Computed values

At the PET-OMAD-S (machine-learned potential) level, In$_2$Si (C2/m) shows a volume per atom of 22.6 Å3/atom.
At the LDA level, rock-salt InAs (Fm-3m) shows a volume per atom of 22.1 Å3/atom. Experiment gives InAs (F-43m) a volume of 27.79 Å³/atom (diffraction).
At the r²SCAN+rVV10 level, InGeCrF$_6$ (P3) (remark: doubtful) shows a volume per atom of 15.9 Å3/atom.
According to r²SCAN, YSc$_2$InN$_4$ (Pmmm) (+0.75% isotropic strain within the (010) plane) has a volume per atom of 12.7 Å3/atom.
At the rev-vdW-DF2 level, SiSe2 (I4/mcm) shows a volume per atom of 29.8 Å3/atom. As measured, SiSe2 (Ibam) has a volume of 28.25 Å³/atom (diffraction).
At the HSE06 level, TaAg$_2$In (P4mm) shows a volume per atom of 18.4 Å3/atom.
According to AM05, TiRh2Al3 (P4/mmm) (+0.75% biaxial strain in the (001) plane) has a volume per atom of 14.1 Å3/atom.
At the r²SCAN level, CrSnO$_2$ (P6$_3$/mmc) (+0.75% isotropic strain within the (11-20) plane) shows a volume per atom of 13.4 Å3/atom.
According to rVV10, VHfS$_3$Se (P3m1) has a volume per atom of 21.3 Å3/atom.
At the PBEsol level, Ti$_3$SiN$_2$ (P6$_3$/mmc) shows a volume per atom of 11.1 Å3/atom.
According to PBEsol, Ag2PbS2Te (Imm2) has a volume per atom of 27.1 Å3/atom.
According to HSE06, WPtNi (I4mm) has a volume per atom of 13.7 Å3/atom.
At the PBEsol level, WInAl2 (I4/mmm) shows a volume per atom of 16.5 Å3/atom.
According to PET-MAD-S 1.6 (machine-learned potential), NbW$_3$Ti$_2$C$_3$ (P3m1) has a volume per atom of 12.7 Å3/atom.
At the optB88-vdW level, fluorite-type NiSi$_2$ (ε_[110] = +1%, uniaxial) shows a volume per atom of 13.6 Å3/atom. Experiment gives unstrained NiSi2 (Fm-3m) a volume of 13.17 Å³/atom (diffraction).
According to LDA, Pb3SnS4 (R-3m) has a volume per atom of 24.9 Å3/atom.
At the r²SCAN level, GeSi$_2$ (I-4m2) (-2% isotropic strain within the (001) plane) shows a volume per atom of 20.3 Å3/atom.
At the HISS level, Ta$_2$Al$_3$ (C2/m) shows a volume per atom of 16.3 Å3/atom.
At the rev-vdW-DF2 level, Hf$_3$PbO$_8$ (Immm) shows a volume per atom of 12.9 Å3/atom.
According to r²SCAN, ZrTiC2 (P-3m1) has a volume per atom of 11.5 Å3/atom.
According to PET-OMat-S (machine-learned potential), LiTaOsSi (F-43m) has a volume per atom of 14.0 Å3/atom.
According to r²SCAN, Hg5Se4Te (R3m) has a volume per atom of 30.7 Å3/atom.
According to r²SCAN+rVV10, ZrScAg$_2$Ga$_2$ (C2/m) has a volume per atom of 18.2 Å3/atom.
At the TM level, rock-salt InN (Fm-3m) shows a volume per atom of 12.6 Å3/atom. Experimentally, InN (P63mc) has a volume of 15.39 Å³/atom (diffraction).
According to r²SCAN, WAl2 (Cmcm) (at 6 GPa) has a volume per atom of 14.5 Å3/atom.
According to SevenNet-l3i5 (machine-learned potential), CoPt2Ni (P2/m) (-1.2% biaxial strain in the (001) plane) has a volume per atom of 13.4 Å3/atom.
At the r²SCAN+rVV10 level, SrNi$_2$Ge$_2$ (Fmmm) shows a volume per atom of 17.6 Å3/atom.
According to HSE06, L12 Pt3Sn (Pm-3m) (+1% biaxial strain in the (111) plane) has a volume per atom of 16.3 Å3/atom. As measured, unstrained Pt3Sn (Pm-3m) has a volume of 16.00 Å³/atom (diffraction).
At the HSE06 level, CaCdAl8O14 (C2) shows a volume per atom of 12.3 Å3/atom.
At the PET-MAD-S 1.6 (machine-learned potential) level, Ti2TaMoNb2C6 (C2) (-1.5% biaxial strain in the (001) plane) shows a volume per atom of 10.5 Å3/atom.
According to r²SCAN, NbNiGe (P63mc) has a volume per atom of 14.5 Å3/atom.
At the PBEsol level, Mg2Nb2Se7 (C2/m) shows a volume per atom of 27.6 Å3/atom.